Cd₂S₃TeZn₂ in Pm / HSE / calculated E_gap: 1.74 eV
CuCrTiS4 in Imma / r²SCAN / V/N: 17.5 Å³ per atom
Cd₅Mg₃Se₂Te₆ in R3m, neutral Se-site vacancy (V_Se) (next to 4 Cd), 48 atoms per supercell, pure elements as reference / r²SCAN+D3(BJ) (remark: doubtful: it includes the strain energy of another functional's geometry) / E_f: 2.93 eV
AsIn₅PSb₃ in R3m / MACE-MPA-0 (machine-learned potential) (remark: without LO-TO splitting) / highest-frequency Γ mode without LO–TO splitting: 280 cm-1
Y2O3 in R-3c / GGA-PBE / V/N: 14.8 Å³ per atom; vs measured: Y2O3 (Ia-3): volume 14.81 Å³/atom (diffraction)
ordered Sn₀.₁Si₀.₄Ge₀.₅ in I-4m2, B atom occupying a Si lattice site (B_Si) (site 1 of 2), 1 out of 12 / r²SCAN / length of lattice vector a: 3.942 Å / c-axis lattice parameter: 28.37 Å / average distance from the dopant site to its 4 nearest neighbors: 2.143 Å / change in cell volume per atom: -2.699 %
WS2 in P63/mmc, sheet, 1 layer / DFT-LDA / electron affinity (EA): 4.04 eV; vs measured: WS2 (R3m): electron affinity 3.62 eV (film, 1 layer, inverse photoemission with UPS)
InPtSn in Pmmn, (010) facet, 6.8 Å thick film / GGA-PBEsol / electronic DOS in a window of about ±0.2 eV centered on the Fermi energy: 0.472 states/eV per atom
Cd₂S₃SeZn₂ in Cm / GGA-PBEsol / V/N: 22.6 Å³ per atom
Se₂Sn₃Te in P-3m1, neutral Sn-on-Te antisite (Sn_Te), 24 atoms per supercell, pure elements as reference / GGA-PBE (remark: doubtful: it includes the strain energy of another functional's geometry) / E_f: 1.33 eV
N₃NbTa₂ in P-62c, (10-10) facet, 13.6 Å thick film / GGA-PBE / electron work function: 4.50 eV
AlB₃N₂P₂ in Imm2 / GGA-PBE / E_form: -0.27 eV atom⁻¹
Sn4GeS3Te2 in R3m, (010) surface, 6.2 Å film / DFT-LDA (remark: doubtful: it includes the strain energy of another functional's geometry) / surface energy γ: 0.47 J m-2
O₄PbSi in Pmn2₁, (100) facet, 9.0 Å thick film / MACE-MPA-0+D3(BJ) (machine-learned potential) / surface energy γ: 0.21 J m-2
ordered PtGe₀.₁₂₅Si₀.₈₇₅ in Pm / SCAN (remark: doubtful: it includes the strain energy of another functional's geometry) / E_form: -0.79 eV atom⁻¹
Al₂Ga₂Sr in C2/m / GGA-PBE (remark: doubtful: it includes the strain energy of another functional's geometry) / E_form: -0.32 eV atom⁻¹
iron monoselenide, As atom occupying a Se lattice site (As_Se) in a sheet, As doping level: 25% / GGA-PBEsol (remark: doubtful) / electronic DOS in a window of about ±0.4 eV centered on the Fermi energy: 0.892 states/eV per atom / total magnetic moment per cell: 1.458 μB / largest on-site spin moment: 0.409 μB
hcp elemental magnesium in P6₃/mmc, substitutional Ag (Ag_Mg), 1 out of 36 / SevenNet-l3i5 (machine-learned potential) / substitutional energy: -0.35 eV
Hf₄S₃SeTe₄, sheet / GGA-PBEsol / length of lattice vector a: 7.496 Å / thickness excluding van der Waals radii: 3.397 Å
Sb₂Se₂SnTe₂ in R3m, sheet, 1 monolayer / DFT-LDA (remark: doubtful) / electron affinity (EA): 4.91 eV
cobalt distannide in I4/mcm, neutral Sn self-interstitial (Snᵢ), 24-atom simulation cell / GGA-PBEsol / maximum host-atom displacement Δr_max: 1.081 Å
CGeSi₂ in P3m1 / GFN1-xTB (tight binding) / electronic DOS in a window of about ±0.4 eV centered on the Fermi energy: 0.082 states/eV per atom
ordered Ga₀.₅In₀.₅Sb in P3m1, (11-20) facet, 6.8 Å thick film / GGA-PBE / electron affinity (EA): 4.33 eV
wurtzite zinc monoxide, (11-20) facet, 4.9 Å thick film / GGA-PBE / electron affinity (EA): 4.45 eV; vs measured: electron affinity 4.38 eV ((11-20) face)
Ge₂NbTi in Cmmm, (010) facet, 7.0 Å thick film / GGA-PBEsol / electron work function: 4.04 eV
rutile MgF2 in P42/mnm, (001) surface, 7.7 Å film / GGA-PBE / ionization potential (IP): 7.79 eV
CoCuPt in P3m1, (11-20) facet, 6.6 Å thick film / GGA-PBEsol / electron work function: 4.84 eV
ordered PbTe₀.₅Se₀.₅ in Cm / GGA-PBE / V/N: 33.7 Å³ per atom
Al₂CS in P3m1, (11-20) facet, 6.9 Å thick film / GGA-PBEsol / surface energy γ: 1.23 J m-2
Cl₆Cs₃Ga in Fm-3m / WC / calculated E_gap: 3.66 eV
Zn2Ge2As3P in C2 / SCAN (remark: doubtful: it includes the strain energy of another functional's geometry) / excess enthalpy over a mechanical mixture of I-42d ZnGeAs₂ and I-42d ZnGeP₂: 3.401 meV/atom
chalcopyrite silver gallium disulfide in I-42d, (110) facet, 4.1 Å thick film / SCAN / electron affinity (EA): 3.69 eV